Simulation summary

At the DFT (PBE) level, Pb2ZrTiO6 in P4mm (-3% biaxial strain in the (001) plane) shows a volume of 15 A^3/atom.
According to PET-MAD-S 1.6 (machine-learned potential), Si5C3Ge2 in R3m (+0.5% biaxial strain in the (0001) plane) has a volume of 14 A^3/atom.
According to DFT (PBE), Cr5Cu4Ge4 in I4/m has a volume of 14 A^3/atom.
According to TPSS, B<sub>3</sub>NPAs in Cm, #8 has a volume of 11 A^3/atom.
According to rigid-ion Morse (force field), CaMnSnO<sub>4</sub> in Imma, #74 (+1% uniaxial strain along [100]) has a volume of 14 A^3/atom.
According to DFT (PBEsol), Ga<sub>3</sub>AlP<sub>4</sub> in Cm, #8 has a volume of 20 A^3/atom.
According to DFT (PBEsol), Sc3AlN in Pm-3m has a volume of 17 A^3/atom.
According to DFT-LDA, Cd3ZnTe2Se2 in Cmm2 has a volume of 29 A^3/atom.
According to Stillinger-Weber (force field), CdHgZn<sub>2</sub>S<sub>4</sub> in Cm, #8 (at 3 GPa) has a volume of 22 A^3/atom.
According to MACE-MPA-0 (machine-learned potential), ZnSeO<sub>4</sub> in Pnma, #62 has a volume of 13 A^3/atom.
According to DFT (PBEsol), LuTi<sub>2</sub>S<sub>4</sub>I in P4/mmm, #123 has a volume of 24 A^3/atom.
When unstrained TiNBr (Pmmn) is measured, the volume is 18.26 Å³/atom (diffraction). According to PET-OMAD-S+D3(BJ) (machine-learned potential), α-TiNBr in Pmmn, #59 (+1.5% biaxial strain in the (001) plane) has a volume of 17 A^3/atom.
According to WC, AuPd<sub>2</sub>Ge in Fm-3m, #225 has a volume of 16 A^3/atom.
In the lab, Fe (Im-3m) shows a volume of 11.73 Å³/atom (diffraction). According to DFT (PBE), Fe in Fm-3m, #225 (remark: doubtful) has a volume of 10 A^3/atom.
Experimentally, unstrained LaMnSi2 (Cmcm) has a volume of 18.86 Å³/atom (293 K, diffraction). At the SevenNet-l3i5 (machine-learned potential) level, LaMnSi2 in Cmcm (+3.6% biaxial strain in the (100) plane) shows a volume of 19 A^3/atom.
At the DFT-LDA level, InAlN<sub>2</sub> in P3m1, #156 shows a volume of 13 A^3/atom.
Measurements on unstrained NbN (P63/mmc) find a volume of 10.55 Å³/atom (diffraction). According to PET-OMat-S (machine-learned potential), delta′-NbN in P63/mmc (+1% biaxial strain in the (0001) plane) has a volume of 11 A^3/atom.
According to PET-OMat-S+D3(BJ) (machine-learned potential), LiYNCl in R3m, #160 has a volume of 16 A^3/atom.
At the PET-MAD-S 1.6 (machine-learned potential) level, Ga<sub>4</sub>PAs<sub>3</sub> in Cm, #8 shows a volume of 22 A^3/atom.
As measured, GeTe (Fm-3m) has a volume of 27.16 Å³/atom (diffraction). According to DFT (PBEsol), α-GeTe in R3m has a volume of 26 A^3/atom.
According to Stillinger-Weber (force field), Zn<sub>2</sub>SSe in P3m1, #156 (+2.25% biaxial strain in the (0001) plane) has a volume of 22 A^3/atom.
According to DFT (PBEsol), Ti<sub>5</sub>AlSiC<sub>3</sub> in R3m, #160 has a volume of 13 A^3/atom.
According to r2SCAN meta-GGA, Sb<sub>2</sub>S<sub>2</sub>Te in I4/mmm, #139 (at 3 GPa) has a volume of 24 A^3/atom.
At the MACE-MPA-0 (machine-learned potential) level, TiNiSi<sub>4</sub> in Amm2, #38 (at 7.5 GPa) shows a volume of 12 A^3/atom.